DFT results

| Crystal | Symmetry | Case | Method | Remark | Result | experiment |
|---|---|---|---|---|---|---|
| B4P3Sb | P3m1 | uniaxial strain ∥ [1-100]: +1%, transverse dimensions constant | GFN1-xTB (tight binding) | without LO-TO splitting | highest zone-center phonon 774 cm⁻¹ | - |
| H2InCl5 | P1 | - | rVV10 | - | hole mass (harmonic mean over directions) 1.538 m_e; shear modulus (Hill average) 4.68 GPa; Young's modulus (Hill average) 12.07 GPa; Poisson's ratio (Hill average) 0.289 | - |
| VPbO2 | R-3m | - | HSE06 | - | volume 14.4 Å³ per atom | - |
| GaAlB2N4 | R3m | - | PBEsol | - | transverse speed of sound in a polycrystal 5.613 km/s; elastic Debye temperature 916.5 K | - |
| Mn3SnGe2 | P6/mmm | - | SevenNet-l3i5 (machine-learned potential) | - | lowest optical phonon at the zone centre (negative if imaginary) 28.96 cm⁻¹ | - |
| M-YTaO4 | C2/c | +3% uniaxial strain along [100], other dimensions held | PBEsol | - | calculated smallest direct gap 4.210 eV | unstrained YTaO4 (C2/c): band gap 5.0 eV (transmittance) |
| SrLiAuGeS2Se2 | P1 | - | HISS | doubtful: the cell and its end members may not have kept one structure | energy of mixing from SrLi2GeS2Se2 and SrAu2GeS2Se2 in the C2 structure 25.93 meV/atom | - |
| PdAu | Pmma | - | N12 | without LO-TO splitting | highest zone-center phonon 185 cm⁻¹ | - |
| MgCdSe2 | R3m | - | PBEsol+SOC | - | calculated smallest direct gap 1.073 eV | - |
| zinc silicon arsenide (ZnSiAs2) | Pna21 | - | AM05 | doubtful: it includes the strain energy of another functional's geometry | formation energy -0.17 eV per atom | ZnSiAs2 (I-42d): formation enthalpy -92.9 kJ/mol |
| Cd2SeS | P-4m2 | superlattice with 2/2 periodicity | PBEsol+D3 | - | volume 26.1 Å³ per atom | - |
| AuInSe2 | P1 | - | HSE06 | - | calculated band gap 2.15 eV | - |
| Cd3ZnO4 | Pm | - | HSE06 | - | calculated smallest direct gap 1.290 eV | Cd3ZnO4 (alloy, Fm-3m): optical gap 2.8 eV |
| ZrTaTiSi6 | P2 | - | PET-OMAD-S (machine-learned potential) | - | formation energy -0.61 eV per atom | - |
| SbS2 | C2 | - | rVV10 | - | density 4.181 g/cm³; mean distance to the nearest neighbour 2.381 Å; lattice constant a 15.68 Å; lattice constant b 3.994 Å; lattice constant c 11.65 Å; β of the conventional cell 125.9 ° | - |
| CsYIn2Br6 | R3 | - | PBEsol | - | electron effective mass 2.48 electron masses | - |